DFT results

formula, space group, case, theory, remark, result, experiment
MoPt2, C2/m, -, PBEsol, -, volume per atom 14.9 A^3/atom, MoPt2 (Immm): volume = 15.06 Å³/atom (diffraction)
MgHgSe2, Pmn21, -, PBEsol+D3, doubtful: it includes the strain energy of another functional's geometry, E_f -0.68 eV atom⁻¹, -
Ni6HfGe4, No. 187, -, HSE12s, -, density of states N(E) averaged over approximately E_F ± 0.4 eV 0.357 states/eV per atom, -
L10 NbIr, -, "Na(Nb), 1 in 16", r2SCAN+SOC, -, density of states N(E) averaged over approximately E_F ± 0.4 eV 0.845 states/eV per atom, -
Zr2Sb, No. 139, "(1 0 0) surface, 8.2 Å film", r2SCAN, -, mean nearest-neighbour distance 2.937 Å; extent of the slab's atomic coordinates along the surface normal 6.721 Å; minimum nearest-neighbour distance 2.882 Å, -
TaPt, No. 123, -, PBEsol, -, single-crystal elastic constant C13 192.0 GPa; single-crystal elastic constant C33 463.8 GPa; single-crystal elastic constant C44 169.7 GPa; Voigt-Reuss-Hill Poisson ratio ν_VRH 0.294; polycrystalline longitudinal sound velocity 4.760 km s⁻¹; S-wave velocity of the polycrystalline material 2.571 km s⁻¹, -
LaBiO3, Pnma, "(100) surface, 12.9 Å film", LDA, doubtful: it includes the strain energy of another functional's geometry, surface energy γ 0.81 J m-2, -
GdCuS2, No. 14, "(1 1 0) surface, 9.3 Å film", r2SCAN, -, largest atomic spin magnetic moment 7.002 μ_B, -